Calculated properties

In experiments on Ge2As2Te5 (P-3m1), a = 4.084, c = 17.01 Å (trigonal) and the density is 6.3 g/cm³ (trigonal, X-ray density). When Ge2As2Te5 (space group P-3m1) is calculated with rev-vdW-DF2, the a-axis lattice constant is 4.149 Å, the c-axis lattice parameter is 16.68 Å, the mass density is 6.231 g/cm³, the nearest-neighbor distance averaged over all atoms is 2.915 Å, the shortest As–X distance (X in the first shell) is 2.857 Å and the longest As bond length in the first coordination shell is 3.028 Å.

We ran DFT-r2SCAN on NaLaZr₂O₆ (space group Imm2) and found that its a-axis lattice constant is 5.809 Å, its cell parameter along the b axis is 8.096 Å, its c-axis lattice parameter is 5.752 Å, its mass density is 5.406 g/cm³ and its nearest-neighbor distance averaged over all atoms is 2.149 Å.

We ran DFT-PBEsol on TaNi₃GeSi₃ (space group Pm) and found that its a-axis lattice constant is 5.662 Å, its cell parameter along the b axis is 2.901 Å, its c-axis lattice parameter is 6.431 Å, its mass density is 8.081 g/cm³, its nearest-neighbor distance averaged over all atoms is 2.355 Å and its lattice parameter β (conventional cell) is 91.41 °.

As measured, unstrained Cu2FeSnSe4 (tetragonal, I-42m) has a density of 5.63 g/cm³ (X-ray density). When CFTSe (Cu₂FeSnSe₄) (space group Fmm2) (-1.6% biaxial strain parallel to (100)) is calculated with DFT-PBE, the a-axis lattice constant is 8.261 Å, the cell parameter along the b axis is 8.025 Å, the c-axis lattice parameter is 11.17 Å, the mass density is 5.540 g/cm³, the nearest-neighbor distance averaged over all atoms is 2.434 Å and the shortest Se–X distance (X in the first shell) is 2.397 Å.

We ran DFT-PBE on TiTaAl₂ (space group P3m1) (-2.4% biaxial strain parallel to (0001)) and found that its a-axis lattice constant is 2.870 Å, its c-axis lattice parameter is 27.90 Å, its mass density is 7.080 g/cm³, its nearest-neighbor distance averaged over all atoms is 2.826 Å, its shortest Al–X distance (X in the first shell) is 2.804 Å and its longest Al bond length in the first coordination shell is 2.876 Å.

When a sheet of WMoS4 is calculated with DFT-PBE, the a-axis lattice constant is 3.185 Å, the cell parameter along the b axis is 11.04 Å, the nearest-neighbor distance averaged over all atoms is 2.414 Å and the thickness d from the bottommost to the topmost atom is 3.141 Å.

When TiO2 (akaogiite, P21/c) at ambient pressure is measured, the density is 4.72 g/cm³. We ran DFT-PBEsol on baddeleyite titanium dioxide (external pressure of 4 GPa) and found that its a-axis lattice constant is 4.742 Å, its cell parameter along the b axis is 4.846 Å, its c-axis lattice parameter is 4.956 Å, its mass density is 4.728 g/cm³, its nearest-neighbor distance averaged over all atoms is 1.907 Å and its shortest Ti–X distance (X in the first shell) is 1.865 Å.

In experiments on unstrained KMgP (P4/nmm), a = 4.446, c = 7.544 Å. We ran DFT-PBEsol on KMgP (space group P4/nmm) (-4.5% biaxial strain parallel to (110)) and found that its a-axis lattice constant is 4.371 Å, its c-axis lattice parameter is 7.185 Å, its mass density is 2.289 g/cm³, its nearest-neighbor distance averaged over all atoms is 2.788 Å, its shortest Mg–X distance (X in the first shell) is 2.587 Å and its longest Mg bond length in the first coordination shell is 2.587 Å.